1. TaTiCo6 (P-6m2): r²SCAN (remark: without LO-TO splitting) top optical phonon 311 cm-1
2. VMoN₂ (Pmm2, No. 25): PET-OMat-S (machine-learned potential) shear modulus (Hill average) 197.4 GPa, Young's modulus (Hill average) 499.9 GPa, Poisson's ratio (Hill average) 0.266, longitudinal speed of sound in a polycrystal 8.962 km/s, transverse speed of sound in a polycrystal 5.061 km/s, elastic Debye temperature 793.6 K
3. ZB GaAs, P = 8 GPa: PBEsol on HSE06 bands with spin–orbit coupling electron mobility at 300 K (mean over directions) 303.1 cm²/(V s), hole mobility at 300 K (mean over directions) 553.2 cm²/(V s); vs experiment: GaAs (F-43m) at ambient pressure: hole mobility 400 cm²/(V s) (bulk); GaAs (zinc blende, F-43m) at ambient pressure: electron mobility 0.85 m²/(V s) (298 K)
4. 211 MAX phase Nb₂AlC: GGA-PBEsol resistivity from phonons at 300 K (in the basal plane) 12.04 μΩ cm, resistivity from phonons at 300 K (along c) 56.42 μΩ cm, electron-phonon coupling constant λ 0.357, electrons' mean free path at 300 K 8.883 nm; vs experiment: resistivity 39 μΩ cm (295 K), resistivity 29 μΩ cm (300 K)
5. 3R-CuAlO₂: vdW-DF-cx (remark: doubtful) hole mass (harmonic mean over directions) 1.452 m_e; vs experiment: hole mass 0.6 m_e (delafossite 3R, single crystal, in the basal plane, 300 K, ARPES)
6. AlH₃ (R3̄c, No. 167): HSE06@PBE calculated band gap 3.6 eV; vs experiment: optical gap 3.72 eV (powder, UV-vis diffuse reflectance absorption edge)
7. NbMo₃ (P4/mmm, No. 123): r²SCAN elastic constant C13 145.5 GPa, elastic constant C33 453.1 GPa, elastic constant C44 86.06 GPa, Drude plasma energy (mean over directions) 7.642 eV, Drude plasma energy (in the basal plane) 7.674 eV, Drude plasma energy (along c) 7.579 eV
8. LaPb₃ (Pm3̄m, No. 221), P = 8 GPa: PET-OMAD-S (machine-learned potential) (remark: without LO-TO splitting) top optical phonon 138 cm-1
9. NbMoCN (P3m1, No. 156): revPBE calculated band gap 0.0 eV
10. ordered CsI₀.₅Cl₀.₅ (P4/mmm, No. 123): GGA-PBEsol elastic Debye temperature 135.9 K
11. MoAl₂ (P4/mmm, No. 123): GGA-PBEsol density 4.437 g/cm³, mean distance to the nearest neighbour 2.645 Å, lattice constant a 4.523 Å, lattice constant c 2.742 Å, mean distance from the Mo site to its 10 nearest neighbours 2.664 Å
12. HfZrTi2N4 (Cmmm): r²SCAN energy of formation -1.9 eV/atom
13. RhNiAl2 (P4/mmm): LDA density of states within about 0.2 eV of the Fermi level 0.402 states/eV per atom, mean Fermi velocity 4.927 10⁵ m/s
14. ZrTaC₂ (P4/mmm, No. 123): PET-OMat-S (machine-learned potential) volume 12 Å³/atom
15. HgCd₂S₃ (P3m1, No. 156): LDA volume 24 Å³/atom
16. NiCu3 (Pm-3m), on the lattice of PtCu3: r²SCAN largest spin moment on one atom 0.000 μB
17. Ca₂N (R3̄m, No. 166): revPBE lowest optical phonon at the zone centre (negative if imaginary) 166.6 cm⁻¹
18. TiAl₂Ru₃ (P4/mmm, No. 123): GGA-PBEsol (remark: without LO-TO splitting) top optical phonon 344 cm-1
19. CaF₂ (Fm3̄m, No. 225), (111)-plane biaxial strain: -1%: LDA mean electron mass 0.55 m_e
20. RuW2MoC4 (Pmm2), on the lattice of TaW2MoC4: GGA-PBEsol density of states within about 0.2 eV of the Fermi level 0.395 states/eV per atom
21. fcc Pt, +1.5% [110] uniaxial strain: GGA-PBEsol density 21.48 g/cm³, mean distance to the nearest neighbour 2.759 Å, shortest distance from Pt to its first shell of neighbours 2.759 Å, longest distance from Pt to its first shell of neighbours 2.812 Å, mean transverse strain -0.592 %; vs experiment: unstrained Pt (Fm-3m): density 21.45 g/cm³ (pure)
22. rock-salt CaS (Fm-3m): GGA-PBE elastic constant C44 33.65 GPa, Poisson's ratio (Hill average) 0.220, longitudinal speed of sound in a polycrystal 6.529 km/s, transverse speed of sound in a polycrystal 3.913 km/s, elastic Debye temperature 451.5 K
23. GeSiC2 (P-4m2): GGA-PBEsol hole mass (harmonic mean over directions) 0.408 m_e
24. ordered Cd₀.₅Zn₀.₅O (P4̄m2, No. 115): GGA-PBEsol density 6.267 g/cm³, mean distance to the nearest neighbour 2.061 Å, lattice constant a 3.375 Å, lattice constant c 9.758 Å, mean distance from the O site to its 4 nearest neighbours 2.087 Å
25. AgCo₂Ge (Fm3̄m, No. 225), in the LiCo₂Ge lattice: LDA (VWN) calculated band gap 0.0 eV
26. A15 Mo₃Ge: GGA-PBEsol energy of formation -0.2 eV/atom; vs experiment: formation enthalpy -21 kJ/mol
27. VAl₂ (P6/mmm, No. 191): GGA-PBEsol density of states within about 0.2 eV of the Fermi level 0.929 states/eV per atom, mean Fermi velocity 2.409 10⁵ m/s, Drude plasma energy (mean over directions) 3.716 eV, Drude plasma energy (in the basal plane) 3.677 eV, Drude plasma energy (along c) 3.792 eV, resistivity times mean free path, ρλ (mean over directions) 11.22 10⁻¹⁶ Ω m²
28. antifluorite Rb₂Se, (001)-plane biaxial strain: +1.2%: GGA-PBE volume 45 Å³/atom; vs experiment: unstrained Rb2Se (Fm-3m): volume 42.97 Å³/atom (diffraction)
29. CaAuSb (F4̄3m, No. 216), in the CaAuBi lattice: GGA-PBEsol mean distance to the nearest neighbour 2.966 Å, mean distance from the Sb site to its 4 nearest neighbours 2.966 Å
30. ordered Ga₀.₅Al₀.₅N (P3m1, No. 156): PBEsol on HSE06 bands with spin–orbit coupling electron mobility at 300 K (mean over directions) 1057 cm²/(V s), electron mobility at 300 K (in the basal plane) 1136 cm²/(V s), electron mobility at 300 K (along c) 899.5 cm²/(V s), electron mobility at 300 K (in the strained plane, on average) 1136 cm²/(V s), electron mobility at 300 K (normal to the strained plane) 899.5 cm²/(V s), hole mobility at 300 K (mean over directions) 40.39 cm²/(V s); vs experiment: Ga0.5Al0.5N (alloy, P63mc): electron mobility 74 cm²/(V s) (film, 4.4e+18 carriers per cm³, n-type, Si-In co-doped); Ga0.5Al0.5N (alloy, wurtzite, P63mc): hole mobility 2.7 cm²/(V s) (film, 2.2e+17 carriers per cm³, p-type, Mg-doped, on AlN/sapphire template)
31. GaAl₂As₃ (Imm2, No. 44): GGA-PBEsol lattice constant a 4.016 Å, lattice constant b 12.04 Å, lattice constant c 5.673 Å, density 4.218 g/cm³, mean distance to the nearest neighbour 2.456 Å
32. Au4BiPb (F-43m): GGA-PBE density of states within about 0.4 eV of the Fermi level 0.326 states/eV per atom